Computed values

* Te5Se (space group C2): MACE-MPA-0+D3(BJ) (machine-learned potential) (remark: doubtful) B_0 47 GPa
* GePb2 (space group I-4m2), neutral germanium monovacancy (VGe), 30-atom cell: DFT (PBE) mean density of states in a window of roughly ±0.4 eV centred on E_F 0.398 states/eV per atom
* Sn2S3Se, germanium-for-tin substitution (GeSn) (next to 5 S and 1 Se) in a sheet, 1 in 12: DFT (PBEsol) calculated max. energy gap near E_F 0.804 eV, calculated E_LUMO − E_HOMO 0.804 eV
* RhCu5Al6 (space group Pmmm), neutral aluminum antisite on the copper site (AlCu) (next to 8 Al, 5 Cu and 1 Rh), 24-atom cell: DFT (PBEsol) average outward relaxation of the first-neighbor shell around the defect 0.037 angstrom, largest displacement of a host atom 0.188 angstrom
* Mg3ZnSe4 (space group P-43m): DFT (PBEsol) mean electronic dielectric constant ε_∞ 5.295, directionally averaged long-wavelength refractive index 2.301, birefringence n_∥ − n_⊥ relative to the optic axis 0.000
* CoAu3 (space group Pm-3m): EAM (force field) (remark: not the ground state) G_Hill 42.45 GPa, E_Hill 118.1 GPa, alloy formation energy referenced to the Fm-3m phases of gold and cobalt -19.95 meV/atom, isotropic Poisson ratio (VRH) 0.391, longitudinal sound speed in the polycrystalline material 3.685 km s⁻¹, polycrystalline transverse sound velocity 1.562 km s⁻¹
* HfWN2 (space group P-6m2), neutral N vacancy, 36-atom cell, from the pure elements: MACE-MPA-0 (machine-learned potential) E_f 2.03 eV
* VReB4 (space group P-6m2), neutral Re vacancy, 24-atom cell, from the pure elements: DFT (PBEsol) E_f 6.70 eV
* Cd4S3Se (space group Pmm2): DFT (r2SCAN) unit cell dimension a 4.202 angstrom, b-axis lattice constant 8.408 angstrom, length of lattice vector c 5.935 angstrom
* MgZn2O3, (010) thin film, about 15 Å thick ({110} on the underlying cubic axes), with Co for the outermost Zn: DFT (r2SCAN) E_vac − E_CBM 4.57 eV
* rock-salt ZnO (space group Fm-3m): r2SCAN+D3(BJ) calculated minimum vertical band gap 2.629 eV [measured: ZnO (P63mc): band gap = 3.4 eV (0 K)]
* SnSiO4 (space group P2_1): MACE-MPA-0 (machine-learned potential) cell volume per atom 18.8 Å3/atom
* Rb2CdCl4 (space group I4/mmm): MACE-MPA-0 (machine-learned potential) heat of formation -1.72 eV/atom
* InGaAl4As6 (space group C222): HSE06@PBE calculated VBM–CBM gap 1.97 eV
* NaLiO (space group F-43m): DFT (PBEsol) volumetric mass density 2.225 g/cm^3, average nearest-neighbor distance 2.233 angstrom, average distance from Na to its 4 nearest neighbors 2.233 angstrom, average distance from Li to its 4 nearest neighbors 2.233 angstrom
* (100)-oriented Al3As2Sb surface (space group Imm2), 4.1 Å film: hybrid DFT (HSE06) calculated VBM–CBM gap 2.49 eV
* Rb2NaCoF6 (space group Fm-3m): DFT (PBE) maximum site-projected spin moment 3.098 μ_B
* (100)-oriented BaFe2PAs surface (space group I4mm), 3.8 Å film: revPBE (remark: doubtful) ionization energy 4.19 eV
* Al2SeS (space group R3m), neutral Se-on-S antisite, 28-atom cell: PBE+D3(BJ) average outward relaxation of the first-neighbor shell around the defect 0.060 angstrom, largest displacement of a host atom 0.065 angstrom
* HfTiS4 (space group C2/c): PBE+D3(BJ) cell volume per atom 19.8 Å3/atom
* MgSnO2 (space group P2_1/m): DFT (PBEsol) min. internuclear distance 1.993 angstrom
* ZrNbC2 (space group R-3m), neutral carbon monovacancy (VC), 28-atom cell: DFT (PBEsol) average outward relaxation of the first-neighbor shell around the defect 0.088 angstrom, largest displacement of a host atom 0.114 angstrom
* Zn5S4Te (space group I-4m2): LAK calculated max. energy gap near E_F 1.928 eV, calculated E_LUMO − E_HOMO 1.928 eV
* (100)-oriented MgHg2Zn3O6 surface (space group C2), 15.2 Å film: PET-MAD-S 1.6+D3(BJ) (machine-learned potential) surface formation energy 0.88 J/m²
* MoReS4 (space group Cm), atomically thin sheet, 1 layer: PBE+D3(BJ) average nearest-neighbor distance 2.389 angstrom, thickness t measured between outermost atomic centres 3.310 angstrom, unit cell dimension a 3.097 angstrom, b-axis lattice constant 5.488 angstrom
* MoAlB MAB phase (space group Cmcm), tungsten-for-molybdenum substitution (WMo), 5.56% W: r2SCAN+D3(BJ) mean density of states in a window of roughly ±0.4 eV centred on E_F 0.200 states/eV per atom
* CuNi3I8 (space group C2/m), atomically thin sheet, 2 layers: r2SCAN+rVV10 mean density of states in a window of roughly ±0.2 eV centred on E_F 0.437 states/eV per atom, degree of spin polarisation around E_F 0.78 %, maximum site-projected spin moment 1.344 μ_B
* Ca2CuO3 (space group Immm): MACE-MPA-0 (machine-learned potential) cell volume per atom 12.9 Å3/atom [measured: volume = 12.56 Å³/atom (diffraction)]
* Cd3SeTe2 (space group Imm2), (010) surface, 20.6 Å film: r2SCAN+D4 E_vac − E_CBM 4.33 eV
* (11-20)-oriented Hf2Zr2CN3 surface (space group R3m), 6.4 Å film: PET-OMAD-S (machine-learned potential) surface formation energy 3.02 J/m²
* Na3Bi (space group Fm-3m), (110) surface, 16.1 Å film: hybrid DFT (HSE06) (remark: doubtful: the gap is so narrow that the bands may be crossed or inverted) calculated VBM–CBM gap 0.14 eV [measured: Na3Bi (P63/mmc): band gap = 0.3 eV (film, 2 layers, 5 K, scanning tunnelling spectroscopy)]
* Pb8SSe3Te4 (space group C2/m), bismuth-for-tellurium substitution (BiTe) (site 2 of 2), 12.5% Bi: DFT (PBEsol) unit cell dimension a 15.29 angstrom, b-axis lattice constant 8.797 angstrom, length of lattice vector c 7.657 angstrom, average bond length at the dopant site (6 nearest neighbors) 3.184 angstrom, change in average atomic volume -0.343 %